Compound, Symmetry, System, measured, Theory, Remark, Atomic volume [Å³/atom]
L10 NiCu, -, -0.8% biaxial strain in the (001) plane, -, PET-OMat-S (machine-learned potential), -, 11.1
TaWGe2, P4/mmm, -, -, DFT (PBE), -, 17.7
ScPb2BiO6, Pmm2, -, -, DFT (r2SCAN), -, 14.6
NbTaSi4, F222, -, -, DFT (PBE), -, 14.8
AgAuSSe, R3m, -, -, DFT (LDA), -, 22.6
HgZn2Sn3P6, P-4m2, +2% biaxial strain in the (110) plane, -, PW91, -, 25.1
Pd3Cu3Sn2, R-3m, -, -, MACE-MPA-0 (machine-learned potential), -, 15.5
GdYNi10, Pmmm, -, -, PBE+U, -, 13.6
RbPb2O6I, Fm-3m, -, -, DFT (PBE), -, 17.0
WP, F-43m, -, WP (Pnma): volume 14.39 Å³/atom (diffraction), DFT (PBEsol), -, 19.4
Al4P2AsSb, Pmm2, at 1.5 GPa, -, DFT (PBEsol), -, 22.6
In8P5As3, Pm, +0.8% uniaxial strain along [100], -, PET-OMAD-S (machine-learned potential), -, 26.5
InGaZnO4, R3m, -, -, DFT (r2SCAN), -, 11.6
L21 Ni2MnGa, -, -1.5% uniaxial strain along [111], -, DFT (PBEsol), -, 11.6
RuCoPtSi6, Imm2, +0.75% biaxial strain in the (100) plane, -, LAK, -, 14.5
B20 MnSi, P213, +1.6% uniaxial strain along [111], unstrained MnSi (P213): volume 11.82 Å³/atom (diffraction), DFT (LDA), -, 11.0
PbSiGe2, P3m1, -, -, DFT (r2SCAN), -, 26.2
GaTaN2O, C2/m, -, -, MACE-MPA-0 (machine-learned potential), -, 12.4
SrBPF10, P-62m, -, -, DFT (PBE), -, 13.8
SnGe, F-43m, -, -, WC, -, 28.6
Al5PAs4, R3m, -, -, PET-OMat-S (machine-learned potential), -, 23.0
Hf3SiO8, P2/m, at 3 GPa, -, WC, -, 11.1
Li2WO4, Fd-3m, -1.2% biaxial strain in the (001) plane, unstrained Li2WO4 (C2/c): volume 10.36 Å³/atom (diffraction), optB88-vdW, -, 10.9
TiMo, Cmmm, -1% biaxial strain in the (001) plane, -, DFT (PBE), -, 15.8
Hf2Ti3MoN6, Cm, -, -, DFT (PBEsol), -, 10.1
Zn2SSe, P3m1, +1% biaxial strain in the (0001) plane, -, PBE+D3(BJ), -, 21.8
MgCd2Te3, P6_3mc, -, -, DFT (PBE), -, 35.7
MnSe, I-4m2, -, MnSe (P63mc): volume 24.70 Å³/atom (diffraction), SevenNet-0 (machine-learned potential), doubtful, 26.4
CdZn2S3, P3m1, -1.6% biaxial strain in the (0001) plane, -, DFT (PBEsol), -, 20.6
AgPd, P3m1, -2.4% biaxial strain in the (11-20) plane, -, PET-OMat-S (machine-learned potential), -, 16.1
LaPbAlNbO6, F-43m, at 10 GPa, -, DFT (PBE), -, 11.7
ScTaO2, Pnnm, +0.5% biaxial strain in the (100) plane, -, MACE-MPA-0 (machine-learned potential), doubtful: it relaxed to a cell whose proportions differ from the given one's by over 8%, 11.6